BaSb2O6 (barium antimonate) (space group Pbam) by hybrid DFT (HSE06) (remark: without LO-TO splitting) -> ω_max(Γ) 786 cm⁻¹
TaW2 (space group Cmcm), on the lattice of TaNb2 by DFT (r2SCAN) -> electronic density of states near the Fermi level (within about 0.2 eV) 0.489 states/eV per atom
wurtzite BP (space group P63mc), -1.6% uniaxial strain along [11-20] by DFT (LDA) -> computed smallest valence-to-conduction band gap at the same k-point 2.543 eV; vs expt.: BP (F-43m): smallest direct gap = 4.25 eV (film, photo- and electroreflectance)
CsCl-type cobalt aluminide by vdW-DF-cx -> computed bandgap energy 0.00 eV; vs expt.: band gap = 0 eV (metallic, no gap)
cassiterite (tin dioxide), +2.4% shear strain between [001] and [110] by DFT (r2SCAN) -> lowest ω_opt(Γ) (< 0 if imaginary) 119.2 cm⁻¹
K2SeI4 (space group I4/mmm) by optB88-vdW -> lowest ω_opt(Γ) (< 0 if imaginary) 35.66 cm⁻¹
Mo4IrPt3 (space group Amm2) by DFT (r2SCAN) -> EPC constant λ 0.356, electron mean free path λ (300 K) 7.713 nm
Ga3AlN3As (space group Pm), -1.2% biaxial strain in the (001) plane by DFT (r2SCAN) -> cell volume per atom 13.3 Å³/atom
ordered Rb0.5Na0.5SnCl3 (space group R3) by DFT (PBEsol) -> electron band mass 1.29 m_0
Y3AlN (space group Pm-3m), +1.6% biaxial strain in the (111) plane, other dimensions held by r2SCAN+rVV10 -> electronic density of states near the Fermi level (within about 0.2 eV) 0.410 states/eV per atom, strain energy per atom 7.849 meV atom⁻¹, mean in-plane stress σ_∥ (positive = tensile) 3.527 GPa
V3Cr5 (space group P4/mmm) by DFT (PBEsol) (remark: without LO-TO splitting) -> ω_max(Γ) 350 cm⁻¹
NbAl2C2 (space group R-3m) by PET-OMAD-S (machine-learned potential) -> ΔH_f -0.19 eV per atom
AgAu3C4N4S4 (space group Pm) by DFT (PBEsol) -> electron band mass 0.79 m_0
BaAgSeF (space group P4/nmm), +3% uniaxial strain along [100] by DFT (LDA) -> cell volume per atom 20.8 Å³/atom
TaAg2Cu3 (space group P4mm), at 16 GPa by EAM (force field) (remark: doubtful: it relaxed to a cell whose proportions differ from the given one's by over 8%) -> cell volume per atom 13.3 Å³/atom
TaNbWCu (space group P4mm) by r2SCAN+SOC -> electronic density of states near the Fermi level (within about 0.2 eV) 0.850 states/eV per atom, ⟨v_F⟩ 3.047 10⁵ m/s
B5PAs2Sb2 (space group Imm2) by DFT (PBEsol) -> bulk modulus B_0 128 GPa
CsKWO2F4 (space group Cm) by DFT (r2SCAN) (remark: doubtful: two programs disagree under PBEsol) -> unit-cell edge length a 10.93 Å, length of lattice vector c 4.973 Å, average distance from Cs to its 12 nearest neighbors 3.178 Å
ordered Cd2Sn0.5Ge0.5O4 (space group C2/m) by optB86b-vdW -> computed smallest valence-to-conduction band gap at the same k-point 0.359 eV
Cs3PO2S2 (space group Imm2) by DFT (PBEsol) -> directionally averaged hole effective mass (harmonic mean) 1.456 m_0
Au2CdSiSeTe3 (space group Cm) by DFT (PBEsol) (remark: without LO-TO splitting) -> ω_max(Γ) 354 cm⁻¹
ordered Ga0.6Al0.4N (space group I-4m2) by hybrid DFT (HSE06) -> computed smallest valence-to-conduction band gap at the same k-point 3.786 eV; vs expt.: Ga0.6Al0.4N (alloy, wurtzite, P63mc): band gap = 4.22 eV (film, 295 K, optical transmission)
ordered HfS0.5SeTe0.5 (space group P3m1), +1.5% uniaxial strain along [11-20], other dimensions held by r2SCAN+D3(BJ) -> computed bandgap energy 0.00 eV
Ag10InSn (space group C2/m), +3% biaxial strain in the (001) plane, other dimensions held by PET-OMat-S (machine-learned potential) (remark: without LO-TO splitting) -> ω_max(Γ) 127 cm⁻¹
hcp silver (space group P6_3/mmc), +2.25% shear strain between [0001] and [11-20] by DFT (PBEsol) (remark: without LO-TO splitting) -> ω_max(Γ) 173 cm⁻¹
Mo2WTiSi4 (space group Pmm2) by r2SCAN+SOC (remark: doubtful: it includes the strain energy of another functional's geometry) -> ΔH_f -0.22 eV per atom
ordered Ga0.5Al0.5P0.5Sb0.5 (space group P-4m2), at 6 GPa by DFT (PBEsol) -> cell volume per atom 22.5 Å³/atom
ordered Ba2Si0.5Ge0.5O4 (space group Pmn2_1) by SevenNet-0 (machine-learned potential) -> ΔH_f -2.77 eV per atom
Lu2InS (space group R-3m) by DFT (r2SCAN) -> electron-phonon resistivity at 300 K 34.0 μΩ-cm
RuNiCu4 (space group P4/mmm) by DFT (PBEsol) -> lowest ω_opt(Γ) (< 0 if imaginary) 87.72 cm⁻¹, ρ_ph(300 K) in the ab plane 9.210 μΩ-cm, phonon contribution to the c-axis resistivity at 300 K 24.70 μΩ-cm, electron mean free path λ (300 K) 9.976 nm
B2CTe (space group I-42d) by GLLB-SC -> directionally averaged hole effective mass (harmonic mean) 0.414 m_0
LaAuSeTe (space group R-3m) by mBEEF -> ΔH_f -1.33 eV per atom